1. ScInAlN3 [P3m1], +2.4% uniaxial strain along [0001], other dimensions held: GGA-PBEsol mean electron mass 0.24 m_e
2. Fe5Co3NiPd [Cm], -0.75% uniaxial strain along [010]: SevenNet-0 (machine-learned potential) volume 11.8 Å³/atom
3. GaCu2AuHf4 [R-3m]: GGA-PBEsol volume 17.4 Å³/atom
4. CuGe [Immm]: r²SCAN density of states within about 0.2 eV of the Fermi level 0.317 states/eV per atom, mean Fermi velocity 8.124 10⁵ m/s
5. TlGaFe6 [P4/mmm], -1.5% biaxial strain parallel to (001): HSE density of states within about 0.2 eV of the Fermi level 0.370 states/eV per atom, spin polarisation near the Fermi level -33.56 %, largest spin moment on one atom 2.951 μB
6. MgPb5Se3Te3 [P3m1]: MACE-MPA-0 (machine-learned potential) volume 31.2 Å³/atom
7. Al5CoMn4 [P4/mmm]: GGA-PBEsol reflectance at 589 nm 50.85 %, refractive index at 589 nm 2.442, extinction coefficient at 589 nm 2.833, refractive index at 193 nm 2.261, extinction coefficient at 193 nm 2.561
8. GeAsSe [Pnna], +0.75% biaxial strain parallel to (001): rev-vdW-DF2 volume 25.9 Å³/atom; vs lab value: unstrained GeAsSe (Pnna): volume 24.94 Å³/atom (diffraction)
9. Cd2Co2AuRhTa2 [P-4m2]: BEEF-vdW net moment 0.15 μB/atom
10. GaCu2Mn [P4/mmm]: r2SCAN-L (remark: not the ground state; doubtful: it relaxed to a cell whose proportions differ from the given one's by over 8%) volume 12.9 Å³/atom
11. Cd4Se3Te [Cm], +1.2% biaxial strain parallel to (100): GGA-PBEsol calculated smallest direct gap 0.335 eV
12. Sn2Cu5In [Pmm2]: HSE density of states within about 0.2 eV of the Fermi level 0.224 states/eV per atom
13. TiTaNbN3 [P3m1]: LDA (remark: doubtful: it includes the strain energy of another functional's geometry) energy of formation -1.86 eV/atom
14. MnRu2PdCo2 [P4mm]: rVV10 (remark: not the ground state) lowest optical phonon at the zone centre (negative if imaginary) 87.15 cm⁻¹
15. PtPdMnO6 [P-31c], FM spin arrangement: HSE largest spin moment on one atom 3.052 μB
16. TiNbRh6Tl4 [Cmmm]: r2SCAN+SOC density of states within about 0.4 eV of the Fermi level 0.614 states/eV per atom
17. LaLuO3 [P3m1], -1.5% uniaxial strain along [11-20]: GGA-PBEsol mean transverse strain 0.798 %
18. Ti2Ca2O5 [Pmmm]: GGA-PBEsol (remark: doubtful: it relaxed to a cell whose proportions differ from the given one's by over 8%) density of states within about 0.2 eV of the Fermi level 0.330 states/eV per atom
19. C4H20Cl6Ir2O6 [P-1], -0.8% biaxial strain in the (001) plane: SevenNet-0+D3(BJ) (machine-learned potential) energy relative to the unstrained cell 0.120 meV/atom, mean in-plane stress, positive in tension -0.227 GPa
20. IrFeLaSi2 [C2]: PET-OMat-S (machine-learned potential) bulk modulus 126 GPa
21. CuNiCr2 [P4/mmm]: HSE density of states within about 0.4 eV of the Fermi level 0.647 states/eV per atom, largest spin moment on one atom 3.196 μB
22. BaLaO6I [P312]: SCAN+rVV10 volume 17.5 Å³/atom
23. TaLa2MgO6 [R-3]: PET-OMat-S (machine-learned potential) (remark: without LO-TO splitting) top optical phonon 691 cm-1
24. HMnOBr [Cmc2_1]: HSE calculated band gap 3.81 eV
25. Zn4BeMgS6 [Cm], +2% strain along the [100] axis, no transverse cell relaxation: r²SCAN hole mass (harmonic mean over directions) 0.629 m_e, energy relative to the unstrained cell 2.775 meV/atom, uniaxial stress, positive in tension 2.436 GPa
26. Au4GeSb3 [Pm-3m]: MN12-SX density of states within about 0.2 eV of the Fermi level 0.344 states/eV per atom
27. B4NP2As [P3m1]: PET-MAD-S 1.6 (machine-learned potential) energy of formation -0.16 eV/atom
28. Ru4Zr2TaGe2Si2 [Immm]: HISS calculated band gap 0.00 eV
29. VHgS2 [Pmc2_1], antiferromagnetic order between adjacent (100) planes: rVV10 net moment 0.00 μB/atom
30. In7NSb6 [R3m]: r²SCAN volume 32.4 Å³/atom
31. Ta2W5 [C2/m]: LAK density of states within about 0.2 eV of the Fermi level 0.379 states/eV per atom
32. Mo2W2P5As3 [Cm]: optB88-vdW (remark: doubtful: it includes the strain energy of another functional's geometry) energy of formation -0.27 eV/atom